We ran DFT-PBEsol on Rb2CaMgSb2 [P-4m2] (uniaxially strained by +0.5% along [001]) and found that its cell volume per atom is 36.4 Å³/atom.

We ran DFT-r2SCAN on YBiO2Se [Cmcm] (+2.4% biaxial strain in the (100) plane) and found that its cell volume per atom is 18.6 Å³/atom.

We ran LAK on ZrCu2Sn [P63/mmc] and found that its cell volume per atom is 17.6 Å³/atom.

We ran WC on Ni2SSe [I-4m2] and found that its cell volume per atom is 17.0 Å³/atom.

We ran DFT-r2SCAN on Cr2C [Fddd] (-4.5% biaxial strain in the (001) plane) and found that its cell volume per atom is 8.3 Å³/atom.

We ran MACE-MPA-0 (machine-learned potential) on CaAuCd3 [I4mm] and found that its cell volume per atom is 25.1 Å³/atom.

We ran DFT-PBEsol on Sc3Y4BN8 [P3m1] and found that its cell volume per atom is 15.0 Å³/atom.

When NbAs2 [C2/m] is calculated with DFT (LDA), the cell volume per atom is 17.5 Å³/atom. In experiments on it, the volume is 18.01 Å³/atom (295 K, diffraction).